Simulation summary

At the PET-OMat-S (machine-learned potential) level, orthorhombic Ga<sub>2</sub>Al<sub>2</sub>SbAs<sub>3</sub> [Fmm2, No. 42] shows a volume of 25 Å³/atom.
According to PET-OMat-S (machine-learned potential), Hf3Al3C5 [P63/mmc] has a volume of 12 Å³/atom.
At the GGA-PBE level, Ge1 P4 Si2 Zn1 [I-4] shows a volume of 20 Å³/atom.
According to GGA-PBE, antiperovskite Co<sub>3</sub>ZnN (ferromagnetic (111) sheets with alternating magnetization) has a volume of 10 Å³/atom.
According to r2SCAN+rVV10, Pb2SSe [P4/nmm] has a volume of 27 Å³/atom.
At the r2SCAN+rVV10+SOC level, orthorhombic V<sub>6</sub>BC<sub>3</sub> [Amm2, No. 38] shows a volume of 9 Å³/atom.
At the LDA level, ZrP [Fm-3m] (at 7.5 GPa) shows a volume of 17 Å³/atom. Experiment gives ZrP (Fm-3m) at ambient pressure a volume of 18.30 Å³/atom (diffraction).
At the LDA level, tetragonal CuSnO<sub>2</sub> [P4mm, No. 99] shows a volume of 15 Å³/atom.
At the MACE-MPA-0+D3(BJ) (machine-learned potential) level, YAl3O6 [R3] shows a volume of 10 Å³/atom.
According to GGA-PBE, orthorhombic Zn<sub>5</sub>S<sub>2</sub>SeTe<sub>2</sub> [C222<sub>1</sub>, No. 20] has a volume of 24 Å³/atom.
At the GGA-PBE level, orthorhombic ordered W<sub>0.5</sub>Mo<sub>0.5</sub>O<sub>3</sub> [Cmm2, No. 35] (+3% [001] uniaxial strain) shows a volume of 15 Å³/atom.
At the GGA-PBE level, Mo5MnRu10B4 [P4/m] shows a volume of 13 Å³/atom.